Compound, Space group, Case, Method, Remark, Result, experiment
Mg4Zn3NiO8, P3m1, -, SevenNet-0 (machine-learned potential), doubtful: the cell and its end members may not have kept one structure, mixing enthalpy with respect to P3m1 MgZnO2 and P3m1 MgNiO2 16.77 meV per atom, -
(100) Li2RuSnO6 surface, Pnn2, 4.9 Å slab, PBEsol+DMFT, -, largest paramagnetic-state d-shell local moment at long times 0.274 μB; largest instantaneous d-shell moment m_inst 1.556 μB, -
NbW2MoB4, Amm2, "Vac_B^0 defect (site 3 of 3), relative to the pure elements, supercell of 24 atoms", DFT (PBEsol), -, E_f 1.36 eV, -
(11-20) TaW2MoN4 surface, P-6m2, 7.1 Å slab, vdW-DF2, doubtful: it includes the strain energy of another functional's geometry, surface energy 2.03 J/m2, -
Ti2WC2, R3m, "Hf_Ti defect (3-fold site), 1 out of 14", r2SCAN meta-GGA, -, mean density of states in a window of roughly ±0.4 eV centred on EF 0.276 states/eV per atom, -
IrPtSi, F-43m, -, HISS+SOC, -, calculated VBM–CBM gap 0.00 eV, -
CaPt2In7, I4/mmm, "Vac_In^0 defect (12-fold site), relative to the pure elements, supercell of 30 atoms", SOGGA, doubtful: it includes the strain energy of another functional's geometry, E_f 1.45 eV, -
SrCu2GeSe4, Ama2, "B_Ge defect, 1 out of 4", PET-OMat-S (machine-learned potential), -, substitutional energy 0.81 eV, -
NbWMn4, P-3m1, "(10-10) surface, 8.1 Å film", PET-OMat-S (machine-learned potential), -, surface energy 2.94 J/m2, -
SrCd6Ag4, P-6m2, -, MS-B86bl, -, volume per atom 22.5 Å³/atom, -
Ba2Bi2O2Te3, C2/m, "(010) surface, 4.3 Å film", HSE06 hybrid DFT, doubtful: it includes the strain energy of another functional's geometry, surface energy 0.31 J/m2, -
MgPd7As2Te2, I4/mmm, "Si_As defect, 1 out of 4", r²SCAN+SOC, doubtful: it includes the strain energy of another functional's geometry, substitutional energy 0.10 eV, -
rock-salt ZrC, Fm-3m, "Cd substituting for Zr, 1 in 16", DFT-LDA, -, mean density of states in a window of roughly ±0.4 eV centred on EF 0.251 states/eV per atom, -
Mg4Sc6HfZr, I4/mmm, -, vdW-DF-C09, -, volume per atom 22.8 Å³/atom, -
CaScSb, I4/mmm, -, r²SCAN-L, doubtful: it includes the strain energy of another functional's geometry, formation energy -0.91 eV atom⁻¹, -
(11-20) CaAuP surface, P63/mmc, 4.2 Å slab, HSE06 hybrid DFT, -, VBM depth below vacuum 4.28 eV, -
Rb2CdCl2Br2, I4/mmm, "I_Br defect, 1 out of 10", HSE06 hybrid DFT, -, calculated maximum bandgap in the neighbourhood of the Fermi energy 3.810 eV; calculated electronic gap between occupied and empty levels 3.810 eV, -
Nb3WSi2C6, P3m1, -, TPSS, -, mean density of states in a window of roughly ±0.4 eV centred on EF 0.439 states/eV per atom, -
Hf3Cu4SiGe, P-6, -, PET-MAD-S 1.6 (machine-learned potential), -, incompressibility 143 GPa, -
Ca2LaFeO6, R-3, "Mn_Fe defect, 1 out of 4", B3LYP, not the ground state, calculated maximum bandgap in the neighbourhood of the Fermi energy 1.591 eV; calculated electronic gap between occupied and empty levels 0.709 eV; net magnetic moment of the simulation cell (spin only) 13 μB; largest local spin magnetic moment μ_spin 2.709 μB, -
L12 TaIr3, Pm-3m, -, DFT (PBEsol), -, volume per atom 14.6 Å³/atom, volume = 14.70 Å³/atom (diffraction)
BaCaAu2, P4/mmm, "(110) surface, 10.6 Å film", r2SCAN meta-GGA, -, mean nearest-neighbour distance 3.107 angstrom; geometric slab thickness excluding atomic radii 8.562 angstrom; minimum atomic pair distance r_min 2.975 angstrom, -
(110) GaAlNAs surface, P2221, 7.1 Å slab, r2SCAN meta-GGA, -, surface energy 0.36 J/m2, -
Fe3Pt2Pd, P4/mmm, "(110) surface, 7.6 Å film", PBEsol+SOC, -, mean density of states in a window of roughly ±0.2 eV centred on EF 1.035 states/eV per atom; largest local spin magnetic moment μ_spin 3.078 μB; largest single-atom μ_orb (magnitude) 0.118 μB, -
Pt2AgAuGa4, Pm, -, r2SCAN meta-GGA, -, average bond length from Au to its 10 closest atoms 2.823 angstrom; average bond length from Ag to its 10 closest atoms 2.825 angstrom, -
SrCaCo4GaB3, C2, -, r2SCAN meta-GGA, -, mean density of states in a window of roughly ±0.4 eV centred on EF 0.309 states/eV per atom, -
MgAl6HfN8, C2/m, "Ga_Al defect (site 1 of 3), 1 out of 12", r2SCAN meta-GGA, -, unit cell dimension a 19.26 angstrom; unit-cell edge length b 2.952 angstrom; lattice parameter c 5.074 angstrom; average distance from the impurity site to the 6 nearest atoms 2.088 angstrom; volumetric strain based on volume per atom 0.861 %, -
SnGe3SeTe3, R3m, "neutral Ge vacancy (site 2 of 3), 32-atom cell, from the pure elements", DFT-LDA, doubtful: it includes the strain energy of another functional's geometry, E_f 0.71 eV, -
Ca5Ag3, Fmmm, "Ag_i^0 defect, 32-site supercell, μ_Ag at the Ag-rich limit", r²SCAN-L, doubtful: it includes the strain energy of another functional's geometry, E_f 0.47 eV, -
RuIn2BiO8, Cmmm, "Vac_O^0 defect (next to 1 Bi, 1 In and 1 Ru), supercell size: 24 atoms", r²SCAN+D3(BJ), -, mean density of states in a window of roughly ±0.4 eV centred on EF 0.180 states/eV per atom; spin polarisation in the vicinity of the Fermi level 37.48 %, -
(001) Cu2InSn surface, Pmmn, 14.3 Å slab, r²SCAN+D3(BJ), -, mean density of states in a window of roughly ±0.2 eV centred on EF 0.354 states/eV per atom, -
InBiSb, P63/mmc, -, PET-OMat-S (machine-learned potential), -, highest Gamma-point phonon wavenumber of the calculated cell 93.54 cm^-1, -